DFT results

barium thiosilicate (Ama2) / HSE / theoretical VBM–CBM gap: 4.13 eV
(11-20)-oriented Sc2CS surface (P63/mmc), 5.1 Å film / rev-vdW-DF2 / theoretical VBM–CBM gap: 0.43 eV
(110)-oriented CrSr2BaF8 surface (P-1), 10.6 Å film / HSE / theoretical VBM–CBM gap: 4.70 eV
Lu2CaO4 (Cmcm) / HSE / theoretical VBM–CBM gap: 4.75 eV
(110)-oriented RuCrNb2N2 surface (P4mm), 8.5 Å film / HSE / theoretical VBM–CBM gap: 0.00 eV
(110)-oriented Heusler GaMnCo2 surface, 4.0 Å film / r²SCAN / theoretical VBM–CBM gap: 0.00 eV [measured: bulk GaMnCo2 (Fm-3m): band gap = 0 eV (a metal, no gap)]
(10-11)-oriented Co2CdF6 surface (P-31m), 13.2 Å film / HSE / theoretical VBM–CBM gap: 3.77 eV
Ag12Au4FeMn (P-1) / HSE / theoretical VBM–CBM gap: 0.00 eV
Sn6S2SeTe3 (C2/m) / HSE / theoretical VBM–CBM gap: 0.00 eV
(010)-oriented Rh5VTi6 surface (Cmmm), 6.4 Å film / HSE / theoretical VBM–CBM gap: 0.00 eV
In5Ag2Sr, (010)-oriented film, about 12 Å thick (on the ordered crystal's own axes), with Ga for the outermost In / HSE / theoretical VBM–CBM gap: 0.00 eV
(010)-oriented ordered Cd0.6Hg0.4S0.4Te0.6 surface (Cm), 8.8 Å film / HSE / theoretical VBM–CBM gap: 1.94 eV
(110)-oriented PbRa2TeO6 surface (Fm-3m), 6.2 Å film / r2SCAN+rVV10 / theoretical VBM–CBM gap: 2.84 eV
ordered Al2Te1.5S0.5Se (Cm) / HSE / theoretical VBM–CBM gap: 2.14 eV
(010)-oriented LiC2HO2 surface (P-1), 4.7 Å film / r²SCAN / theoretical VBM–CBM gap: 3.25 eV
Sb4In2Se3S5Cl2 (P1) / DSH / theoretical VBM–CBM gap: 1.59 eV